Computed values

Sc3Ir4Sn (space group R-3m) was studied in r2SCAN, where its absorptive part of the interband relative permittivity at 0.5 eV equals 38, its absorptive part of the interband relative permittivity at 0.75 eV equals 37, its absorptive part of the interband relative permittivity at 1 eV equals 37, its absorptive part of the interband relative permittivity at 1.25 eV equals 37, its absorptive part of the interband relative permittivity at 1.5 eV equals 33 and its absorptive part of the interband relative permittivity at 2 eV equals 16.

PdSi₂P₃ (space group Imm2) was studied in r2SCAN, where its absorption cross section per particle volume (C_abs/V) for a small sphere immersed in water, 400 to 700 nm equals 6.6 μm²/μm³ and its absorption cross section per particle volume (C_abs/V) for a small sphere immersed in water, 700 to 1350 nm equals 3.3 μm²/μm³.

C₉H₉NO₅S (space group P-1) was studied in r2SCAN+rVV10, where its volume per atom equals 9.2 Å³/atom.

Within r2SCAN, Sc2HfZn (space group P4/mmm) is found to have a log-log slope of magnetic moment versus volume of 6.92 and a B of 79.7 GPa.

Within r2SCAN, GaPO₄ (space group I-4) is found to have a 16 component of the elastic stiffness tensor in Voigt notation of -1.7 GPa.

Within r2SCAN+rVV10, La6Bi2Sb3Se (space group C2/m) is found to have a 11 component of the elastic stiffness tensor in Voigt notation of 135 GPa, a 12 component of the elastic stiffness tensor in Voigt notation of 18.5 GPa, a 13 component of the elastic stiffness tensor in Voigt notation of 22.4 GPa, a 22 component of the elastic stiffness tensor in Voigt notation of 101 GPa, a 23 component of the elastic stiffness tensor in Voigt notation of 55.9 GPa and a 33 component of the elastic stiffness tensor in Voigt notation of 95.9 GPa.

BaSr₂PtO₆ (space group P2₁/c) was studied in r2SCAN, where its Drude plasma frequency equals 1.04 eV, its root-mean-square Fermi velocity equals 1.24 ×10⁵ m/s, its bulk resistivity × electron mean free path equals 60.6 ×10⁻¹⁶ Ω m², its minimum plasma frequency equals 0.95 eV, its ω_p,max equals 1.16 eV and its ρλ product along the best axis equals 50.9 ×10⁻¹⁶ Ω m².

ZrPt₅P (space group P4/mmm) was studied in r2SCAN, where its N(E_F) including spin-orbit coupling equals 0.41 per eV per atom and its E_coh (SOC) equals 5.76 eV per atom.

Within r2SCAN, BaZn2Al4 (space group Cmmm) is found to have a 44 component of the elastic stiffness tensor in Voigt notation of 52.2 GPa, a 55 component of the elastic stiffness tensor in Voigt notation of 34.3 GPa and a 66 component of the elastic stiffness tensor in Voigt notation of 50.0 GPa.

Within r2SCAN+rVV10, rock salt SrSe (space group Fm-3m) is found to have an energy separation ΔE to the next valence band of 0.00 eV.

Within r2SCAN+rVV10, K₂LiInP₂ (space group Ibam) is found to have a per-atom electron population of the occupied K(3p) states of 6.0, a normalized first moment of the occupied K 3p projected density of states about the VBM of -14.46 eV, a per-atom electron population of the occupied In(5s) states of 1.0, a normalized first moment of the occupied In 5s projected density of states about the VBM of -5.91 eV, a per-atom electron population of the occupied In(5p) states of 1.9 and a per-atom electron population of the occupied P(3p) states of 4.4.

Within r2SCAN+rVV10, HgSe (space group P42/mnm) is found to have a Hg 5d PDOS at E_F (states/eV/Hg atom) of 0.001 and a Se 4p PDOS at E_F (states/eV/Se atom) of 0.009.

Na₃MnV₂Se₆ (space group C2/m) was studied in r2SCAN, where its EFG V_zz (Mn) equals 1.19 ×10²¹ V/m², its Mn quadrupolar asymmetry parameter η_Q equals 0.68, its size of the Mn NMR quadrupolar coupling C_Q equals 9.53 MHz, its highest pure quadrupole resonance frequency of manganese equals 2.66 MHz, its EFG V_zz (V) equals -1.90 ×10²¹ V/m² and its V quadrupolar asymmetry parameter η_Q equals 0.83.

Within r2SCAN+U, Ra₂GdMoO₆ (space group I4/mmm) is found to have an absolute local spin moment on Gd including SOC of 6.80 μB and an absolute local spin moment on Mo including SOC of 0.52 μB.

Cu2MnGaSe4 (space group I-4) was studied in r2SCAN, where its local magnetic moment on Mn equals 4.10 μB and its local magnetic moment on Se equals -0.05 μB.

RbNiRuBr6 (space group P312) was studied in r2SCAN+U+rVV10, where its m_e* equals 24.00 m₀.

Within r2SCAN+rVV10, La₂CuSe (space group Cmcm) is found to have a spectral width of the indefinite-permittivity range of 0.00 eV and an average imaginary part of the interband relative permittivity (800–2500 nm) of 31.

Within r2SCAN, SrTaO₃ (space group Pnma) is found to have an absorption cross section per particle volume (C_abs/V) for a small sphere immersed in water, 400 to 700 nm of 31 μm²/μm³ and an absorption cross section per particle volume (C_abs/V) for a small sphere immersed in water, 700 to 1350 nm of 36 μm²/μm³.

Within r2SCAN, La₂NiIr₃Al₄ (space group P-4m2) is found to have a ρλ figure of merit along the worst transport axis of 24.1 ×10⁻¹⁶ Ω m².

Within r2SCAN, Ni2ZnSi2 (space group P-3m1) is found to have a bulk elastic modulus of 170 GPa.

Within r2SCAN, BaMg₂RuGa (space group P4/mmm) is found to have a reflectance dip wavelength of 650 nm and a dip reflectance of 30 %.

Dy₂Co₇B₃ (space group P6/mmm) was studied in r2SCAN, where its per-atom electron population of the occupied Dy(5d) states equals 2.3, its DOS-weighted average of E − E_F over occupied Dy 5d states equals -2.92 eV, its per-atom electron population of the occupied Co(3d) states equals 7.8, its DOS-weighted average of E − E_F over occupied Co 3d states equals -2.42 eV, its per-atom electron population of the occupied B(2p) states equals 2.7 and its DOS-weighted average of E − E_F over occupied B 2p states equals -4.06 eV.

BaRh₂In₅ (space group Immm) was studied in r2SCAN, where its density of states at the Fermi energy equals 0.50 per eV per atom.

Y₂Pt₄AuSi₃ (space group P-4m2) was studied in r2SCAN, where its real part of the dielectric function at 633 nm equals -5.1 and its imaginary part of the dielectric constant at a wavelength of 633 nm equals 10.

Within r2SCAN, Ni₅Cu₃Zn₃ (space group P1) is found to have a Drude plasma frequency of 4.39 eV, a root-mean-square Fermi velocity of 3.92 ×10⁵ m/s, a bulk resistivity × electron mean free path of 10.7 ×10⁻¹⁶ Ω m², a minimum plasma frequency of 3.94 eV, an ω_p,max of 4.72 eV and a ρλ product along the best axis of 9.31 ×10⁻¹⁶ Ω m².

Within r2SCAN, LaScCo₁₀ (space group Pmmm) is found to have a size of the Sc NMR quadrupolar coupling C_Q of 24.1 MHz and a highest pure quadrupole resonance frequency of scandium of 5.13 MHz.

Within r2SCAN with spin–orbit coupling, BaS2 (space group Immm) is found to have a r²SCAN bandgap including SOC of 1.23 eV. When BaS2 (C2/c) is measured, the band gap is 2.72 eV (nanostructure, diffuse reflectance).

Within r2SCAN+U, InCrAsO6 (space group P42nm) is found to have an electron DOS effective mass of 5.7 m₀, a CB effective density of states at 300 K of 3.4e+20 cm^-3, an energy difference from the first conduction band to the next with the same spin of 0.00 eV, a spin splitting between the conduction band edges of 1.85 eV, a hole mass of 2.7 m₀ and a hole DOS effective mass of 2.7 m₀.

Within r2SCAN, TaV2Sn (space group P4/mmm) is found to have a log-log slope of magnetic moment versus volume of 2.88 and a B of 126 GPa.

Within r2SCAN, La₈AuIn₂ (space group C2/m) is found to have a Drude plasma frequency of 2.02 eV, a root-mean-square Fermi velocity of 2.50 ×10⁵ m/s, a bulk resistivity × electron mean free path of 32.3 ×10⁻¹⁶ Ω m², a minimum plasma frequency of 1.78 eV, an ω_p,max of 2.42 eV and a ρλ product along the best axis of 23.7 ×10⁻¹⁶ Ω m².

Within r2SCAN, RhGe (space group P2₁/c) is found to have a ρλ figure of merit along the worst transport axis of 81.7 ×10⁻¹⁶ Ω m².

LiAcPd2Ge (space group I-4m2) was studied in r2SCAN, where its volume per atom equals 20.1 Å³/atom.